Calculated properties

* orthorhombic NbWO₄ in Cmmm: GGA-PBEsol formation energy from the elements -2.29 eV/atom
* MnFe11Co4Pd2Ni2 in I4mm: r²SCAN magnetization M 2.26 Bohr magnetons per atom
* trigonal ordered HfSnS₃.₅Se₀.₅ in P3m1: r²SCAN+D3(BJ) formation energy from the elements -1.22 eV/atom
* tetragonal FeIr₂Al₄ in P4/mmm: MACE-MPA-0 (machine-learned potential) formation energy from the elements -0.67 eV/atom
* Cd2Mg4Se3S3 in P1: PET-OMAD-S (machine-learned potential) bulk modulus K 52 GPa
* orthorhombic KMg₃CdP₃ in Pmm2: GGA-PBEsol (remark: without LO-TO splitting) top zone-centre optical mode 355 cm⁻¹
* trigonal InS₂ in P3̄m1: HISS calculated energy band gap 0.00 eV
* tetragonal Zr₄NO in I4₁md, uniaxial strain ∥ [001]: -3%: r²SCAN cell parameter a 7.701 Å, c-axis length 6.394 Å, density 6.918 g/cm^3, mean nearest-neighbour distance 2.245 Å, minimum first-shell coordination distance d_min of N 2.240 Å, maximum first-shell N–neighbour separation r_max 2.254 Å
* Mg3LiCu2 in P4/mmm, on the lattice of Mg3LiAg2: WC calculated energy band gap 0.00 eV
* rhombohedral Sc₂InO in R3̄m, at a pressure of 1.5 GPa: GGA-PBEsol volume per atom 16.2 Å³ per atom
* Ni2AuCuIn2 in P-6m2: GGA-PBEsol volume per atom 15.3 Å³ per atom
* orthorhombic MnB₄ in Pnnm, uniaxial strain ∥ [001]: -1.5%: GGA-PBEsol maximum first-shell Mn–neighbour separation r_max 2.220 Å, average transverse strain 0.256 %
* InCl3, sheet: GLLB-SC effective mass of electrons 1.01 m₀
* trigonal Fe₂Sn in P3̄m1: TASK magnetization M 1.66 Bohr magnetons per atom
* orthorhombic ordered In₀.₂₅Al₀.₇₅P₀.₇₅Sb₀.₂₅ in Pmm2, uniaxial strain ∥ [001]: +1%: LDA calculated energy band gap 0.80 eV
* rhombohedral Hf₂MnCo₃ in R3̄m: HSE magnetization M 0.98 Bohr magnetons per atom
* Fe2CoPd in Cmmm: PET-OMat-S (machine-learned potential) volume per atom 12.7 Å³ per atom
* tetragonal VPd₅Si in P4/mmm: LDA+SOC magnetization M 0.19 Bohr magnetons per atom
* Mo3SiC in Cmcm: r²SCAN density of states within about 0.2 eV of the Fermi energy 0.641 states/eV per atom
* monoclinic CdMnS₂ in Cm: LDA effective mass of electrons 0.21 m₀
* orthorhombic ordered Ga₀.₇₅Al₀.₂₅P₀.₂₅Sb₀.₇₅ in Pmm2: TASK calculated lowest direct band-gap energy E_dir 0.914 eV
* wurtzite ZnTe in P6₃mc, under biaxial strain of +3% in the (112̄0) plane, other dimensions fixed: HSEsol calculated energy band gap 1.65 eV [experimental value: ZnTe (P63mc): band gap 2.3 eV (nanostructure, micro-photoluminescence of single nanowires at room temperature)]
* rhombohedral Cd₅Zn₂Se₃Te₄ in R3m, [11̄00], [112̄0] shear strain component = +3.38%: rMS-RPBEl calculated energy band gap 0.37 eV
* orthorhombic RuNi₅ in Amm2: LDA magnetization M 0.47 Bohr magnetons per atom